Task: estimate the BLYP result for the (100) surface of LaNiAs2 (space group P4/nmm) (5.9 Å film).
Answer: theoretical energy gap 0.00 eV

Task: estimate the rev-vdW-DF2 result for the (0 0 1) facet of monoclinic AgAs2 (space group P21/c) (film 3.9 angstroms in thickness).
Answer: theoretical energy gap 0.00 eV

Task: estimate the HSE06 hybrid DFT result for the (10-10) facet of hexagonal ZrNi2Si (space group P63/mmc) (film 3.4 angstroms in thickness).
Answer: theoretical energy gap 0.00 eV

Task: estimate the HSEsol result for the (10-11) facet of rhombohedral PdPt2Sb2 (space group R-3m) (film 10.3 angstroms in thickness).
Answer: theoretical energy gap 0.00 eV

Q: What does DD-PBE0 give for Sr2AuP (space group R3m)?
A: The theoretical energy gap is 1.05 eV.

Q: What does PBEsol+DMFT give for a film with its surfaces parallel to the (010) planes of V2FePt3 (~11 Å slab cut parallel to {110} of the tetragonal parent structure, with Ni occupying the outermost Pt sites)?
A: The theoretical energy gap is 0.00 eV.

Q: What does WC give for the (1 1 1) facet of cubic Se (space group Pm-3m) (film 12.9 angstroms in thickness)?
A: The theoretical energy gap is 0.00 eV.
In the lab, bulk Se (grey (trigonal), P3121) shows a band gap of 1.8 eV.

Q: What does r2SCAN meta-GGA give for the (1 1 0) facet of tetragonal RbCl2F (space group P4/mmm) (film 16.8 angstroms in thickness)?
A: The theoretical energy gap is 2.74 eV.

Task: estimate the r²SCAN-L result for the (0 1 0) facet of orthorhombic Ti3Ir2NiIn2Al (space group Amm2) (film 6.3 angstroms in thickness).
Answer: theoretical energy gap 0.00 eV

Task: estimate the HSE06 hybrid DFT result for the (1 0 0) facet of tetragonal Li2AcBS4 (space group I-42m) (film 15.8 angstroms in thickness).
Answer: theoretical energy gap 2.81 eV

Task: estimate the HSE06 hybrid DFT result for the (100) surface of PdAuAgIn (space group I-4m2) (8.3 Å film).
Answer: theoretical energy gap 0.00 eV

Task: estimate the rSCAN result for monoclinic Na10CuAgAs4 (space group P2/m).
Answer: theoretical energy gap 0.79 eV

Task: estimate the HSE06 hybrid DFT result for the (0001) facet of rhombohedral Sn2Se3 (space group R-3c) (film 13.0 angstroms in thickness).
Answer: theoretical energy gap 0.66 eV

Task: estimate the HSE06 hybrid DFT result for a film with its surfaces parallel to the (11-20) planes of TlCdInBr6 (roughly 10 angstroms thick).
Answer: theoretical energy gap 3.79 eV

Task: estimate the r2SCAN meta-GGA result for the (001) surface of HfNi2Te3 (space group C2/m) (7.1 Å film).
Answer: theoretical energy gap 0.00 eV

Q: What does r²SCAN+D3(BJ)-ATM+SOC give for the (001) surface of KGaH2 (space group Cmcm) (9.0 Å film)?
A: The theoretical energy gap is 0.72 eV.

Q: What does GW (G0W0 from r²SCAN) give for the (1 1 0) facet of tetragonal NaAgC2 (space group P4/mmm) (film 10.5 angstroms in thickness)?
A: The theoretical energy gap is 3.75 eV.

Task: estimate the HISS result for rhombohedral MgPb3S4 (space group R-3m).
Answer: theoretical energy gap 0.98 eV

Task: estimate the r2SCAN meta-GGA result for the (11-20) facet of trigonal FrK2H3 (space group P-3m1) (film 8.3 angstroms in thickness).
Answer: theoretical energy gap 2.82 eV

Task: estimate the HISS result for the (0 1 0) facet of monoclinic Sc2GaAlN4 (space group C2/m) (film 6.1 angstroms in thickness).
Answer: theoretical energy gap 3.05 eV

Q: What does MS-PBEl give for the (11-20) facet of hexagonal NbPtGe (space group P-6m2) (film 6.5 angstroms in thickness)?
A: The theoretical energy gap is 0.00 eV.
In experiments on bulk NbPtGe (Pnma), the band gap is 0 eV (metallic, no gap).

Task: estimate the mTASK result for NaLi2AgIn2Ga2S8 (space group C2).
Answer: theoretical energy gap 3.34 eV

Task: estimate the HSE06 hybrid DFT result for trigonal Zn2ScAs2 (space group P-3m1).
Answer: theoretical energy gap 0.00 eV

Q: What does r²SCAN+D3(BJ) give for the (1 0 0) facet of orthorhombic TiRh5 (space group Cmmm) (film 5.7 angstroms in thickness)?
A: The theoretical energy gap is 0.00 eV.

Q: What does HSE06 hybrid DFT give for monoclinic CsTaSBr4 (space group C2)?
A: The theoretical energy gap is 2.93 eV.

Q: What does HSEsol give for a film with its surfaces parallel to the (10-10) planes of Li3LaAs2 (≈11 Å thick, Li → Ag substitution at the outermost Li sites)?
A: The theoretical energy gap is 0.58 eV.

Task: estimate the vdW-DF-C09 result for the (1 1 0) facet of tetragonal RuPt5 (space group P4/mmm) (film 7.7 angstroms in thickness).
Answer: theoretical energy gap 0.00 eV

Task: estimate the HSE06 hybrid DFT result for monoclinic Cs6GaBAs4 (space group C2).
Answer: theoretical energy gap 1.96 eV

Q: What does HSE06 hybrid DFT give for the (0 1 0) facet of orthorhombic InAlS2 (space group Ima2) (film 4.5 angstroms in thickness)?
A: The theoretical energy gap is 2.65 eV.

Task: estimate the HSE06 hybrid DFT result for orthorhombic B5P2AsSb2 (space group Imm2).
Answer: theoretical energy gap 1.16 eV

Q: What does HSE06 hybrid DFT give for the (10-10) facet of trigonal Ta2Mo2CN (space group P-3m1) (film 13.4 angstroms in thickness)?
A: The theoretical energy gap is 0.00 eV.

Q: What does HSE06 hybrid DFT give for orthorhombic MoRh2Co (space group Amm2)?
A: The theoretical energy gap is 0.00 eV.